Calculated properties

According to PET-OMat-S (machine-learned potential), Si4GeC3 (space group P-43m) has a mean atomic volume of 12.9 Å³ per atom.
At the r2SCAN level, Ni₂SnZr (space group P6₃/mmc) (fixed ZrNi₂Al cell) shows a bulk resistivity at room temperature of 27.9 micro-ohm cm.
According to HSE03, NiPd₂Ta (space group P4/mmm) (ε_biax = -3.6% in the (001) plane, all other strains zero) has a minimum optical phonon frequency ω_min at the Γ point (imaginary modes negative) of 123.9 1/cm.
At the HSE06 level, Al₂LuSi₂ (space group P3̄m1) ((0001) biaxial strain, ε = -1.6%) (remark: without LO-TO splitting) shows a top zone-centre optical mode of 409 1/cm.
According to SOGGA, LiPSr (space group P4/nmm) (remark: without LO-TO splitting) has a top zone-centre optical mode of 420 1/cm.
At the PBEsol level, LaZnSn2Si (space group I4mm) shows an isotropically averaged Drude plasma energy of 5.598 eV, an in-plane Drude plasma frequency of 6.638 eV, a c-axis Drude plasma frequency of 2.425 eV, a product of resistivity and electron mean free path, averaged over directions of 14.14 10⁻¹⁶ Ω m², a resistivity–mean free path product in the basal plane of 10.33 10⁻¹⁶ Ω m² and a ρ_0 × λ (∥ c) of 53.89 10⁻¹⁶ Ω m².
At the r2SCAN level, B₄ScV (space group P6/mmm) shows a bulk resistivity at room temperature of 10.9 micro-ohm cm.
At the HSE06 level, BiAlF6 (space group R-3) shows a minimum optical phonon frequency ω_min at the Γ point (imaginary modes negative) of 76.45 1/cm.
At the r2SCAN+SOC level, In2Ga3BSb6 (space group Pmm2) shows a mean atomic volume of 28.9 Å³ per atom.
According to PBE0+SOC, CsGeO6I (space group P312) has a single-crystal elastic constant C33 of 63.23 GPa, a single-crystal elastic constant C44 of 12.05 GPa, a Poisson's ratio (Voigt–Reuss–Hill average) of 0.298, a polycrystalline longitudinal sound velocity of 4.556 km/s, a shear sound speed (polycrystalline) of 2.445 km/s and a Debye temperature Θ_D from the average sound velocity of 317.2 K.
At the HSE06 level, IrCoAl2 (space group Fm-3m) (on the lattice of IrRhAl2) shows a computed E_gap of 0.00 eV.
According to r2SCAN+rVV10, O₃PdTe (space group P2₁/m) ((001) biaxial strain, ε = +0.5%) has a maximum distance from Te to its first-shell neighbors of 1.961 Å and an out-of-plane strain ε_⊥ for the (001) orientation of -0.419 %.
At the rVV10 level, TeSe7O18 (space group R3) shows an E_form of -0.68 eV per atom.
According to HSE12s, Cu₃Ni (space group Pm3̄m) (fixed NiPt₃ cell) has a computed E_gap of 0.00 eV. In experiments on unstrained Cu0.75Ni0.25 (alloy, Fm-3m), the band gap is 0 eV (metallic, no gap).
At the HSEsol level, AuCdSr₂ (space group Amm2) (fixed Sr₂MgAu cell) shows a computed E_gap of 0.00 eV.
According to WC, AgPt₈ (space group I4/mmm) has a density of states N(E) averaged over approximately E_F ± 0.4 eV of 1.429 states/eV per atom.
At the r2SCAN+D4 level, AlBCu₂Se₄ (space group I4̄) shows an E_form of -0.45 eV per atom.
At the HSE06 level, tin dioxide (space group I4/m) (remark: without LO-TO splitting) shows a top zone-centre optical mode of 760 1/cm. Measurements on SnO2 (rutile, P42/mnm) find a highest zone-centre phonon of 782 cm⁻¹ (single crystal, B2g, Raman active).
According to DD-r2SCANH, Cl₂O₂Sr₂Zn (space group C2/m) has a computed E_g (direct) of 7.233 eV.
According to PBEsol, Al₂GeN₄Zn (space group I4̄) has a computed E_gap of 2.66 eV.
According to PET-MAD-S 1.6 (machine-learned potential), CsS₂Y (space group R3̄m) has a mean atomic volume of 29.1 Å³ per atom.
At the HSE06 level, GeSe (space group P3m1) shows a computed E_g (direct) of 1.411 eV. Measurements on GeSe (orthorhombic layered, Pnma) find a smallest direct gap of 1.21 eV (300 K, photoreflectance).
At the HSE06 level, ordered Mg₀.₅Hg₀.₅S (space group P3m1) shows a lattice constant a of 4.114 Å, a lattice constant c of 13.28 Å, a mass density of 4.931 g cm⁻³, a mean nearest-neighbour (NN) spacing of 2.493 Å, a minimum first-shell coordination distance d_min of S of 2.453 Å and a maximum distance from S to its first-shell neighbors of 2.567 Å.
At the HSE06 level, Sn2GePb5 (space group Pm) (+4.5% biaxial strain in the (001) plane, other dimensions held) shows a density of states N(E) averaged over approximately E_F ± 0.2 eV of 0.174 states/eV per atom, an elastic strain energy of 35.42 meV atom⁻¹ and an average of the two in-plane principal stresses (tension taken as positive) of 3.020 GPa.